First-principles data

Within PBEsol, LiNbS2 (P-6m2, hexagonal) (under biaxial strain of -1% in the (0001) plane) is found to have a lattice constant a of 3.254 Å, a c-axis lattice parameter of 26.84 Å, a density of 4.425 g/cc, an avg. NN distance rNN of 2.459 Å, a shortest bond length from Nb to its first coordination sphere of 2.459 Å and a longest center-to-vertex distance in the Nb coordination polyhedron of 2.527 Å. Within revPBE, magnesium dititanate (Cmc21, orthorhombic) (remark: doubtful: it includes the strain energy of another functional's geometry) is found to have a relative total energy (Cmcm phase taken as zero) of 22.01 meV per atom. Within PBEsol, a free-standing 2D crystal of cadmium(II) chloride (in-plane εxx = εyy = -0.8%) is found to have an energy difference ΔE with respect to the unstrained lattice of 1.131 meV per atom and an average in-plane stress (tensile positive) of -0.338 N/m. PbTiN2 (R-3m, rhombohedral) was studied in PET-OMat-S (machine-learned potential), where its lowest optical-branch frequency at the BZ center (negative for an imaginary mode) equals -180.3 cm⁻¹. Ni6PSn2 (P-62m, hexagonal) was studied in LDA, where its E_f equals -0.36 eV per atom. Within revPBE, a free-standing 2D crystal of SnSb2S2Te2 (remark: doubtful) is found to have a conduction band minimum below the vacuum level of 4.82 eV. Within SevenNet-l3i5 (machine-learned potential), Ba2NbRuO6 (Fm-3m, cubic) is found to have an average volume per atom of 13.9 A^3/atom. Sn3SiO8 (Pmm2, orthorhombic) was studied in PBE+D3(BJ), where its electron effective mass equals 0.21 m_0. Within PBEsol, Cu3N (Pm-3m) (-3.6% uniaxial strain along [001]) is found to have an energy difference ΔE with respect to the unstrained lattice of 17.18 meV per atom and a longitudinal stress in uniaxial tension (+) or compression (−) of -11.09 GPa. Ga2AlN3 (P3m1) (+1.2% biaxial strain in the (10-10) plane) was studied in HSE06@PBE, where its calculated energy gap equals 3.22 eV. As measured, Ga2AlN3 (alloy, P63mc) has a band gap of 4.09 eV (film, photoluminescence peak). TiNbN2 (Imma, orthorhombic) was studied in MACE-MPA-0 (machine-learned potential), where its lowest optical-branch frequency at the BZ center (negative for an imaginary mode) equals -56.52 cm⁻¹. Within PET-OMAD-S (machine-learned potential), In2SbBi (P21/m, monoclinic) (under biaxial strain of +2.4% in the (001) plane) is found to have an energy difference ΔE with respect to the unstrained lattice of 3.043 meV per atom and an average in-plane normal stress (+ tensile, − compressive) of 0.639 GPa.